First-principles data

Crystal	Space group	System	Functional	Remark	Result	expt.
hexagonal MoNi7	P-6m2	-1% biaxial strain parallel to (0001)	DFT-r2SCAN	-	lattice constant a 4.951 Å; lattice constant c 4.095 Å; density 9.681 g/cm³; mean distance to the nearest neighbour 2.456 Å; shortest distance from Mo to its first shell of neighbours 2.475 Å; longest distance from Mo to its first shell of neighbours 2.510 Å	-
rhombohedral TiVMo2O6	R3	-	DFT-r2SCAN	doubtful: the run may have ended in a false, metastable or unconverged electronic or spin state	lattice constant a 4.900 Å; lattice constant c 15.14 Å; density 6.119 g/cm³; mean distance to the nearest neighbour 2.001 Å	-
orthorhombic Mg3TeSe2	Immm	-2% biaxial strain parallel to (010)	DFT-HSE06	-	lattice constant a 3.885 Å; lattice constant b 5.707 Å; lattice constant c 11.69 Å; density 4.593 g/cm³; mean distance to the nearest neighbour 2.697 Å; shortest distance from Se to its first shell of neighbours 2.648 Å	-
orthorhombic tin monoxide	Pca2_1	+1.5% [100] uniaxial strain	r2SCAN+rVV10	-	lattice constant a 5.419 Å; lattice constant b 5.597 Å; lattice constant c 5.065 Å; density 5.824 g/cm³; mean distance to the nearest neighbour 2.107 Å; shortest distance from O to its first shell of neighbours 2.107 Å	unstrained SnO (tetragonal, P4/nmm): density = 6.446 g/cm³ (273 K)
HfTi2PtSe8	P2/m	-	r2SCAN+rVV10	-	lattice constant a 6.249 Å; lattice constant b 3.647 Å; lattice constant c 12.07 Å; density 6.646 g/cm³; mean distance to the nearest neighbour 2.561 Å; β of the conventional cell 90.50 °	-
orthorhombic chromium monoboride	-	-	DFT-PBEsol	-	lattice constant a 2.892 Å; lattice constant b 7.774 Å; lattice constant c 2.894 Å; density 6.411 g/cm³; mean distance to the nearest neighbour 1.953 Å	a = 2.969, b = 7.858, c = 2.932 Å (diffraction, on the paper's own axes), density = 6.17 g/cm³ (orthorhombic)
rhombohedral S	R-3	at 0.5 GPa	HSE06+D3	-	lattice constant a 10.76 Å; lattice constant c 4.368 Å; density 2.188 g/cm³; mean distance to the nearest neighbour 2.043 Å; shortest distance from S to its first shell of neighbours 2.043 Å; longest distance from S to its first shell of neighbours 2.043 Å	S (epsilon rhombohedral (S6 rings), R-3) at ambient pressure: density = 2.14 g/cm³; S (rhombohedral S6, R-3) at ambient pressure: a = 10.818, c = 4.28 Å (hexagonal axes)
rhombohedral PtRu	R-3m	-	DFT-r2SCAN	-	lattice constant a 2.736 Å; lattice constant c 13.35 Å; density 17.05 g/cm³; mean distance to the nearest neighbour 2.729 Å	-
tetragonal CsRb3S2	P-4m2	-	DFT-PBEsol	-	lattice constant a 5.497 Å; lattice constant c 7.773 Å; density 3.206 g/cm³; mean distance to the nearest neighbour 3.356 Å	-
rhombohedral PbCdSTe	R3m	-1.5% biaxial strain parallel to (0001)	DFT-HSE06	-	lattice constant a 4.188 Å; lattice constant c 42.15 Å; density 7.460 g/cm³; mean distance to the nearest neighbour 2.927 Å; shortest distance from Cd to its first shell of neighbours 2.780 Å; longest distance from Cd to its first shell of neighbours 3.039 Å	-
orthorhombic LaGaAsBi	C222_1	pressure: 1.5 GPa	DFT-r2SCAN	-	lattice constant a 4.277 Å; lattice constant b 22.73 Å; lattice constant c 4.301 Å; density 7.825 g/cm³; mean distance to the nearest neighbour 2.858 Å; shortest distance from La to its first shell of neighbours 3.199 Å	-
rhombohedral Cd7S5SeTe	R3m	pressure: 4.5 GPa	DFT-r2SCAN	-	lattice constant a 3.869 Å; lattice constant c 66.92 Å; density 6.626 g/cm³; mean distance to the nearest neighbour 2.717 Å; shortest distance from Cd to its first shell of neighbours 2.685 Å; longest distance from Cd to its first shell of neighbours 2.941 Å	-